Q: What does GGA-PBE give for HfO3Zn in #8?
A: The average distance from the Hf site to its first coordination shell is 2.072 Å.

Task: estimate the MACE-MPA-0+D3(BJ) (machine-learned potential) result for AlGa2N3 in #156.
Answer: minimum optical phonon frequency ω_min at the Γ point (imaginary modes negative) 111.1 cm^-1

Task: estimate the rev-vdW-DF2 result for Mo3ReS8 in Imm2 (-0.75% uniaxial strain along [100]).
Answer: cell volume per atom 17.9 Å³ per atom

Q: What does r²SCAN give for AuITe2 in #51 (+4.5% shear strain between [010] and [100])?
A: The ΔE vs. the undeformed cell is 0.724 meV per atom and the shear stress τ is 0.156 GPa.

Task: estimate the PBE+D4 result for GaInS2 in #160.
Answer: harmonic average of the effective mass of holes over crystal directions 0.288 mₑ

Q: What does r²SCAN give for CuOSSb in #160 (remark: doubtful)?
A: The harmonic average of the effective mass of holes over crystal directions is 0.588 mₑ.

Q: What does GGA-PBEsol give for CoCuNi in #107 (remark: doubtful)?
A: The total magnetic moment per atom is 0.72 μB per atom.

Task: estimate the GGA-PBEsol result for anatase-type O2Zr in #141 (-2.25% uniaxial strain along [001], other dimensions held).
Answer: mean NN distance 2.057 Å, shortest Zr–neighbor distance in the first coordination shell 2.057 Å and longest center-to-vertex distance in the Zr coordination polyhedron 2.124 Å

Q: What does GGA-PBE give for Mo2Ru in #164?
A: The electronic density of states near the Fermi level (within about 0.2 eV) is 1.313 states/eV per atom and the mean carrier speed at the Fermi energy is 4.019 10⁵ m/s.

Q: What does GGA-PBEsol give for AlCo2Cu2 in #44 (-1.5% uniaxial strain along [100])?
A: The a-axis lattice constant is 2.598 Å, the b-axis lattice constant is 3.355 Å, the unit-cell edge length c is 12.94 Å, the crystal density is 8.006 g/cc, the mean NN distance is 2.458 Å and the shortest Co–neighbor distance in the first coordination shell is 2.422 Å.

Q: What does GFN1-xTB (tight binding) give for ClCu2I in #156?
A: The cell volume per atom is 25.3 Å³ per atom.

Q: What does GGA-PBE give for PSe3Sn in #14 (-2% uniaxial strain along [100])?
A: The a-axis lattice constant is 6.815 Å, the b-axis lattice constant is 7.904 Å, the unit-cell edge length c is 12.04 Å, the crystal density is 4.759 g/cc, the mean NN distance is 2.351 Å and the shortest P–neighbor distance in the first coordination shell is 2.201 Å.
Measurements on PSe3Sn (P21/c) find a = 6.81, b = 7.679, c = 11.706 Å (diffraction structure determination, on the paper's own axes). Measurements on unstrained PSe3Sn (P21/c) find a density of 5.056 g/cm³ (single crystal, calculated from X-ray cell).